Simulation summary

formula & space group & system & lab value & theory & result \\
\hline
Ga & Cmcm & - & volume 18.68 Å³/atom (257 K, diffraction) & PET-MAD-S 1.6 (machine-learned potential) & volume 18.2 Å³/atom \\
AuCu2 & Cmcm & - & - & PBEsol & density of states within about 0.4 eV of the Fermi level 0.289 states/eV per atom \\
CoAgCu4 & C2/m & 2 + 2 superlattice & - & MACE-MPA-0 (machine-learned potential) & bulk modulus 122 GPa \\
MnRhCoAl & F-43m & - & - & HSE06 & magnetic moment 1.25 μB/atom \\
YLuGe$_{2}$ & Pbcm & m/n superlattice, m = 2, n = 2 & - & SevenNet-0 (machine-learned potential) & formation energy -0.88 eV/atom \\
MoPd$_{3}$ & I4/mmm & - & - & EAM (force field) & volume 15.6 Å³/atom \\
Be$_{8}$CoIrAl$_{2}$ & P$\bar{4}$m2 & m/n superlattice, m = 2, n = 2 & - & HSE06 & onset of strong absorption (10 per μm) 1.434 eV; reflectance at 589 nm 44.79 %; refractive index at 589 nm 4.577; extinction coefficient at 589 nm 1.434; refractive index at 193 nm 2.344; extinction coefficient at 193 nm 2.504 \\
Zr$_{2}$PtCo$_{3}$Ge$_{4}$ & P$\bar{4}$m2 & - & - & r2SCAN & formation energy -0.48 eV/atom \\